DFT results

compound; symmetry; case; theory; atomic volume [Å3/atom]; lab value
CO2; P42/mnm; external pressure of 9 GPa; optB88-vdW; 7.8; CO2 (Pa-3) at ambient pressure: volume 14.82 Å³/atom (150 K, diffraction)
CrAlF5; Immm; -; DFT (PBEsol); 12.0; -
Al3P2As; P3m1; -; DFT (PBE); 22.0; -
CdHgH3F; Amm2; -; PBE+D3(BJ); 14.1; -
HfWVC3; P3m1; -; DFT (PBE); 10.6; -
ilmenite-type LiTaO3; R-3; -; RPBE; 11.9; LiTaO3 (R3c): volume 10.57 Å³/atom (293 K, diffraction)
CaHfTa2O8; P2; -1.6% uniaxial strain along [001]; optB88-vdW; 12.4; -
Nb7V; P2/m; +0.8% uniaxial strain along [010]; PET-OMAD-S (machine-learned potential); 17.0; -
InGaAsSb; Pmm2; biaxially strained by +1.5% in the (010) plane; PET-OMat-S (machine-learned potential); 30.5; -
Ba2ZrTaO6; P4/mmm; -; SevenNet-0 (machine-learned potential); 14.8; -
GdHo2AlO6; Cmc21; -; PBE+U; 13.4; -
2H-AlN; -; biaxially strained by +1% in the (10-10) plane; MACE-MPA-0 (machine-learned potential); 10.8; unstrained AlN (P63mc): volume 10.43 Å³/atom (diffraction)
AuAgIn8; C222; -; DFT (PBEsol); 24.7; -
NaSi5; P-421m; -; DFT (r2SCAN); 18.1; -
Al5As2Sb3; R3m; -; DFT (PBE); 27.5; -
GeSi2N4; Pm; external pressure of 4.5 GPa; GFN1-xTB (tight binding); 11.5; -
Rh3PtNi2Al6; P4mm; biaxially strained by -1.5% in the (001) plane; AM05; 12.8; -
Ga2AlB3N6; P3m1; -; DFT-LDA; 9.7; -
WMo3N4; C2/m; -; DFT (PBEsol); 9.8; -
SiSbAsO7; P63; biaxially strained by +1.6% in the (11-20) plane; PET-MAD-S 1.6 (machine-learned potential); 14.1; -
Cd5S2SeTe2; I-4m2; -; PET-OMAD-S (machine-learned potential); 29.0; -
CaCdSb; P-62m; -; PBE+D3(BJ); 27.1; -
BaO2; Pnma; -; DFT (r2SCAN); 16.7; BaO2 (I4/mmm): volume 16.33 Å³/atom (diffraction)
MgZn3O4; R3m; -1% uniaxial strain along [1-100]; DFT (PBEsol); 11.8; -